First-principles data

According to r2SCAN, B2 MnPd (remark: not the ground state) has a net magnetization of 2.27 μB per atom.

At the r2SCAN+rVV10 level, a (11-20)-oriented InGaAlAs3 surface (space group P3m1, No. 156) (4.1 Å film) (remark: doubtful: it includes the strain energy of another functional's geometry) shows a surface energy per unit area of 0.65 J/m2.

At the LDA level, a (010)-oriented ordered Mg0.5Zn0.5O surface (space group C2/m, No. 12) (7.6 Å film) shows a calculated band gap of 0.61 eV. When Mg0.5Zn0.5O (alloy) is measured, the band gap is 4.5 eV (film).

At the r2SCAN level, alpha-tin (space group Fd-3m, No. 227) shows an atomic volume of 35.4 A^3/atom. Experimentally, it has a volume of 34.19 Å³/atom (diffraction).

At the PBEsol level, a (001)-oriented rock-salt hafnium nitride surface (space group Fm-3m, No. 225) (4.5 Å film) shows a work function Φ of 2.88 eV. Experiment gives HfN (Fm-3m) a work function of 3.7 eV.

At the PBE+D3(BJ) level, TbLaTe6 (space group Amm2, No. 38) (remark: not the ground state) shows an a-axis lattice constant of 4.323 Å, a b of 4.348 Å, a cell length c of 25.66 Å, a density of 7.324 g/cm3, an average nearest-neighbor distance ⟨dNN⟩ of 3.129 Å and an average interlayer spacing of 12.83 Å.

According to PBEsol, Hf4ZrCN4 (space group Imm2, No. 44) has an atomic volume of 11.6 A^3/atom.

According to PBEsol, the (11-20) surface of PtNiCuAl2 (space group P3m1) (6.1 Å film) has a work function Φ of 4.70 eV.

According to PET-MAD-S 1.6 (machine-learned potential), a (110)-oriented BC8 germanium surface (4.9 Å film, hydrogen-capped) has a γ (relative to bulk and molecular H2) of 0.423 J/m2.

According to PBEsol, the (010) surface of HfTiO4 (space group P21212) (10.1 Å film) has an electron affinity χ of 3.86 eV.

At the PBE level, the (100) surface of monoclinic ZrO2 (space group P21/c) (10.1 Å film) shows an IP of 7.25 eV.

According to PBE, a neutral S-on-Ni antisite in NiS (space group P-3m1) (36-atom cell, S-rich) has a formation energy of 2.41 eV.

At the PBE level, a (110)-oriented 3C-silicon carbide surface (space group F-43m, No. 216) (12.4 Å film, hydrogen-capped) shows a γ (relative to bulk and molecular H2) of -0.093 J/m2.

At the r2SCAN+D3(BJ) level, corundum-type In2O3 (space group R-3c) shows an atomic volume of 12.7 A^3/atom. Experimentally, it has a volume of 12.61 Å³/atom (diffraction).

According to vdW-DF-C09, Ta_{Ir} in IrO2 (iridium oxide) (space group P4_2/mnm, No. 136) (1 in 8) (remark: doubtful: it includes the strain energy of another functional's geometry) has a substitution energy E_sub of -5.87 eV.

According to PBE, Ba2HfTaO6 (space group P4/mmm, No. 123) has a density of electronic states g(E) within roughly 0.4 eV on either side of the Fermi level of 0.192 states/eV per atom, a VRH shear modulus G of 91.63 GPa, an E_VRH of 232.7 GPa, a C11 of 325.5 GPa, a C12 of 86.59 GPa and a C13 of 92.71 GPa.